Computed values

DFT (PBEsol) run on Heusler MnCo2Si (Fm-3m) (remark: doubtful) finished: polycrystalline P-wave velocity = 7.208 km/s, polycrystalline transverse sound velocity = 3.898 km/s, Debye temperature derived from elastic moduli = 587.2 K [experiment: Debye temperature 520 K (calorimetric, low-temperature specific heat)]
DFT (PBE) run on Cu3Au-type MnPt3 finished: polycrystalline P-wave velocity = 4.398 km/s, polycrystalline transverse sound velocity = 2.289 km/s, Debye temperature derived from elastic moduli = 308.3 K
PET-OMat-S (machine-learned potential) run on YLi2 (Fd-3m) finished: polycrystalline P-wave velocity = 3.642 km/s, polycrystalline transverse sound velocity = 1.770 km/s, Debye temperature derived from elastic moduli = 206.0 K
DFT-LDA run on wurtzite GaAs finished: polycrystalline P-wave velocity = 4.972 km/s, polycrystalline transverse sound velocity = 2.895 km/s, Debye temperature derived from elastic moduli = 340.2 K [experiment: GaAs (F-43m): longitudinal speed of sound 5.2 km/s (293 K), transverse speed of sound 3.35 km/s (300 K); GaAs (phase not stated): Debye temperature 345 K (listed as high-temperature value)]
WC run on CuTi3 (Pm-3n) finished: polycrystalline P-wave velocity = 6.066 km/s, polycrystalline transverse sound velocity = 3.185 km/s, Debye temperature derived from elastic moduli = 429.7 K
PET-OMAD-S (machine-learned potential) run on LiPd3 (Pm-3m), same cell size and shape as Pd3Sn finished: polycrystalline P-wave velocity = 3.546 km/s, polycrystalline transverse sound velocity = 1.941 km/s, Debye temperature derived from elastic moduli = 257.5 K
r2SCAN meta-GGA run on rock salt SnSe finished: polycrystalline P-wave velocity = 4.016 km/s, polycrystalline transverse sound velocity = 2.315 km/s, Debye temperature derived from elastic moduli = 254.7 K [experiment: SnSe (Pnma): transverse speed of sound 1250 m/s (ultrasonic pulse echo); SnSe (orthorhombic distorted rock salt, Pnma): Debye temperature 188 K (300 K); SnSe (α, Pnma): longitudinal speed of sound 2717 m/s]
DFT-LDA run on NaSbO3 (Pm-3m) finished: polycrystalline P-wave velocity = 7.673 km/s, polycrystalline transverse sound velocity = 4.572 km/s, Debye temperature derived from elastic moduli = 663.8 K
PET-OMat-S (machine-learned potential) run on cubic Laves phase Ir2Sc finished: polycrystalline P-wave velocity = 4.908 km/s, polycrystalline transverse sound velocity = 2.620 km/s, Debye temperature derived from elastic moduli = 339.4 K
PET-MAD-S 1.6 (machine-learned potential) run on Al2RhRu (Fm-3m) finished: polycrystalline P-wave velocity = 6.502 km/s, polycrystalline transverse sound velocity = 3.691 km/s, Debye temperature derived from elastic moduli = 516.0 K
DFT (PBEsol) run on GaP (R-3m) finished: polycrystalline P-wave velocity = 5.991 km/s, polycrystalline transverse sound velocity = 3.569 km/s, Debye temperature derived from elastic moduli = 432.2 K [experiment: GaP (F-43m): longitudinal speed of sound 6.32 km/s (298 K), transverse speed of sound 3.75 km/s, Debye temperature 446 K (300 K)]
PET-OMAD-S+D3(BJ) (machine-learned potential) run on Li2O (Fm-3m) finished: polycrystalline P-wave velocity = 9.540 km/s, polycrystalline transverse sound velocity = 6.020 km/s, Debye temperature derived from elastic moduli = 1005 K